First-principles data

Li₂BeSnSe₄ (I4̄) (external pressure of 0.5 GPa) was studied in hybrid DFT (HSE06), where its theoretical electronic band gap equals 2.9 eV.
Within DFT-LDA, Zr2V2CN3 (Cmmm) is found to have a theoretical electronic band gap of 0.0 eV.
Ni₅PbGe (P4/mmm) (fixed Pt₅PbGe cell) was studied in HSEsol, where its theoretical electronic band gap equals 0.0 eV.
Within PBEsol0, AgIn₄I₅ (R3̄m) is found to have a theoretical electronic band gap of 1.9 eV.
LuPo (Fm3̄m) was studied in DFT (PBEsol), where its theoretical electronic band gap equals 0.0 eV.
Experimentally, GaTe (P63/mmc) has a smallest direct gap of 1.45 eV (film, optical transmission). hexagonal GaTe (external pressure of 8 GPa) was studied in HSE06+D3(BJ) (remark: doubtful), where its theoretical electronic band gap equals 0.2 eV.
Ca₄GaTaO₈ (Cmmm) was studied in hybrid DFT (HSE06), where its theoretical electronic band gap equals 5.2 eV.
Within r2SCAN+D3(BJ), VSn2Pt2Se10 (P-3m1) is found to have a theoretical electronic band gap of 0.0 eV.
Within DFT (r2SCAN), La₃IrCuNiAl₃ (P6̄2m) is found to have a theoretical electronic band gap of 0.0 eV.
Cu₂Cr₃SbSe₈ (R3̄m) (120° spin structure) was studied in AM05, where its theoretical electronic band gap equals 0.0 eV.
Mn₂Pd₃Al (P4mm) (alternating spin-up and spin-down (001) planes) was studied in MS-PBEl, where its theoretical electronic band gap equals 0.0 eV.
Ga₈N₃Sb₅ (P3m1) was studied in hybrid DFT (HSE06), where its theoretical electronic band gap equals 0.0 eV.
Within HSE06@PBE, In₄GaAlN₆ (P3) (sheared by +3% between the [112̄0] and [11̄00] axes) is found to have a theoretical electronic band gap of 1.3 eV.
Y₂CoMnCSi₂ (Cm) (under uniaxial strain of -3% in the [001] direction) was studied in DFT (r2SCAN), where its theoretical electronic band gap equals 0.0 eV.
Tl2FeSe2 (Ibam) was studied in PBEsol+DMFT (remark: not the ground state), where its theoretical electronic band gap equals 0.0 eV.
Experimentally, unstrained Ta3Au (A15, Pm-3n) has a band gap of 0 eV (a metal, no gap). A15 Ta₃Au (Pm3̄n) ((111) biaxial strain, ε∥ = -3%, ε⊥ = 0) was studied in OFR2, where its theoretical electronic band gap equals 0.0 eV.
Within HSE06+D3, α-CF4 (C2/c) is found to have a theoretical electronic band gap of 11.8 eV.
Within DFT-LDA, NiLi₆ (R3̄m) is found to have a theoretical electronic band gap of 0.0 eV.
Hg2NCl (P63/mmc) was studied in DFT (r2SCAN), where its theoretical electronic band gap equals 1.6 eV.
Within GLLB-SC, Mg₄SSe₃ (Amm2) is found to have a theoretical electronic band gap of 5.1 eV.
Within hybrid DFT (HSE06), Sr₂ZnSb₂ (Cmc2₁) is found to have a theoretical electronic band gap of 0.9 eV.
Within DSH, ZnAl₄Sb₄S (R3m) is found to have a theoretical electronic band gap of 1.2 eV.
Hf₂Sn₃S₁₀ (C2/m) was studied in rev-vdW-DF2, where its theoretical electronic band gap equals 0.2 eV.
UCu2P2O10 (C2/m) (+3% biaxial strain in the (010) plane) was studied in DFT (PBEsol), where its theoretical electronic band gap equals 0.5 eV.